Q: What does HSE06 give for BaTiMnP2O in Pmmm?
A: The near-Fermi-level density of states (DOS, window half-width ≈ 0.2 eV) is 0.167 states/eV per atom, the electron spin polarization in an energy window around E<sub>F</sub> is 19.73 % and the highest spin magnetic moment among all atomic sites is 4.002 μB.

Task: estimate the LDA result for Al<sub>2</sub>In<sub>2</sub>PSb<sub>3</sub> in R3m.
Answer: near-Fermi-level density of states (DOS, window half-width ≈ 0.2 eV) 0.053 states/eV per atom

Task: estimate the HSE06 result for SnScAl<sub>2</sub> in P4/mmm (in the unit cell of Mg<sub>2</sub>ScSn).
Answer: near-Fermi-level density of states (DOS, window half-width ≈ 0.2 eV) 0.548 states/eV per atom

Task: estimate the WC result for Ga<sub>2</sub>Fe<sub>2</sub>YC in P4/mmm (+1.5% isotropic strain within the (001) plane).
Answer: near-Fermi-level density of states (DOS, window half-width ≈ 0.2 eV) 0.714 states/eV per atom

Q: What does PBEsol give for TaZrSi in P4/nmm?
A: The near-Fermi-level density of states (DOS, window half-width ≈ 0.2 eV) is 0.446 states/eV per atom, the ħω_p (directional average) is 4.146 eV, the basal-plane Drude plasma energy ħω_p is 4.682 eV, the c-axis Drude plasma frequency is 2.779 eV, the orientation-averaged ρλ product is 16.59 10⁻¹⁶ Ω m² and the resistivity–mean free path product in the basal plane is 13.72 10⁻¹⁶ Ω m².

Task: estimate the PBEsol+SOC result for AuIr<sub>2</sub> in Fd-3m.
Answer: near-Fermi-level density of states (DOS, window half-width ≈ 0.2 eV) 1.516 states/eV per atom and highest spin magnetic moment among all atomic sites 0.005 μB

Task: estimate the r²SCAN result for Fe3Ge in Fm-3m.
Answer: near-Fermi-level density of states (DOS, window half-width ≈ 0.2 eV) 0.785 states/eV per atom, mean Fermi speed 3.581 10⁵ m/s, electron spin polarization in an energy window around E<sub>F</sub> -51.27 % and highest spin magnetic moment among all atomic sites 2.705 μB
As measured, Fe3Ge (Pm-3m) has an ordered moment of 2.2 μB (for Fe, magnetization and Mossbauer spectroscopy).

Task: estimate the LAK result for Al<sub>4</sub>CuRh<sub>3</sub> in P4/mmm.
Answer: near-Fermi-level density of states (DOS, window half-width ≈ 0.2 eV) 0.213 states/eV per atom